1. scheelite-type SrMoO4: the RPA on formation and cohesion (on PBEsol's orbitals) formation energy E_f at the RPA level -2.62 eV per atom, cohesive energy in the random-phase approximation 5.54 eV per atom [measured: formation enthalpy -370.3 kcal/mol (298 K)]
2. Li8Tc6O25 (P1): GW (G₀W₀@r2SCAN) calculated band gap 3.95 eV
3. LiBePO4 (R3): r2SCAN meta-GGA ε_elec from r2SCAN 2.52
4. Li2RhO3 (C2/m): r2SCAN meta-GGA D_calc 5.16 g/cm3, energy relative to the most stable decomposition products -11 meV/atom, cohesive energy per atom 4.44 eV per atom, total density of states (TDOS) at EF 0.35 per eV per atom
5. KPtF6 (R-3): r2SCAN meta-GGA ΔHf -1.93 eV per atom
6. K2TaTcN4 (P21): HSE06 hybrid DFT HSE06 band gap 0.69 eV
7. ErFe4P2 (P42/mnm): r2SCAN meta-GGA shear modulus of elasticity 65 GPa, Young's modulus 169 GPa
8. NaNb2H7 (Cmcm): DFT (PBE) net spin moment 0.00 Bohr magnetons per atom
9. K2ZrF6 (P-3m1): DFT (PBE) net spin moment 0.00 Bohr magnetons per atom
10. TlAsF6 (R-3): r2SCAN meta-GGA volume 15.2 Å^3/atom
11. AgNiF3 (C2/m): r2SCAN+U ΔHf -1.84 eV per atom
12. Be2I3Cl (C2): r2SCAN+rVV10 volume 29.9 Å^3/atom
13. C3H4O2Se (P-1): r2SCAN+rVV10 lattice energy 91.4 kJ mol⁻¹
14. CsGdO2 (P63/mmc): DFT (PBE) net spin moment 0.00 Bohr magnetons per atom
15. NaNi4O4F (P2/m): r2SCAN meta-GGA net spin moment 0.00 Bohr magnetons per atom
16. CsMn4Cl9 (I41/a): r2SCAN+U+rVV10 net spin moment 0.00 Bohr magnetons per atom
17. rhombohedral LaFeO3: r2SCAN+U+rVV10 ΔHf -2.86 eV per atom [measured: LaFeO3 (Pnma): formation enthalpy -1374 kJ/mol (298 K)]
18. FeCrO3 (R-3): DFT (PBE) volume 10.0 Å^3/atom
19. ThCr2Si2-type SrCo2P2 (I4/mmm): DFT (PBE) net spin moment 0.16 Bohr magnetons per atom
20. CaRhGe (Pnma): r2SCAN meta-GGA D_calc 6.32 g/cm3, energy relative to the most stable decomposition products 27 meV/atom, cohesive energy per atom 4.60 eV per atom, total density of states (TDOS) at EF 0.46 per eV per atom
21. Na3(BF4)I2 (P-421m): DFT (PBE) net spin moment 0.00 Bohr magnetons per atom
22. Cs5Te2Cl (Cmcm): DFT (PBE) volume 74.8 Å^3/atom
23. KAg2FeV2O8 (P-3): r2SCAN meta-GGA maximum local magnetic moment 3.92 Bohr magnetons, magnetization 0.00 T, FM stabilisation energy against the most favourable competing order -4 meV per magnetic atom [measured: ordered moment 3 μB (for Fe, 1.5 K, neutron powder diffraction)]
24. GdPt8Sn (Amm2): r2SCAN meta-GGA ΔHf -0.53 eV per atom
25. BaCrCl4 (I4/mcm): r2SCAN+U maximum local magnetic moment 3.44 Bohr magnetons, magnetization 0.00 T, FM stabilisation energy against the most favourable competing order -5 meV per magnetic atom
26. NiF4 (Cmce): r2SCAN meta-GGA ΔHf -1.53 eV per atom
27. Be2SiC2 (P-4m2): r2SCAN meta-GGA D_calc 2.85 g/cm3, energy relative to the most stable decomposition products 104 meV/atom, cohesive energy per atom 5.69 eV per atom
28. Li4AgF5 (R-3m): r2SCAN+rVV10 ΔHf -2.78 eV per atom
29. Rb2CuRhCl6 (C2/c): HSEsol net spin moment 0.00 Bohr magnetons per atom
30. Cs2PtHg (Fm-3m): r2SCAN+rVV10 volume 35.3 Å^3/atom
31. EuCuSeF (P4/nmm): r2SCAN meta-GGA calculated band gap 0.30 eV
32. Na3As-type K3As: DFT (PBE) ΔHf -0.33 eV per atom [measured: formation enthalpy -190 kJ/mol (298 K, thermochemical tables)]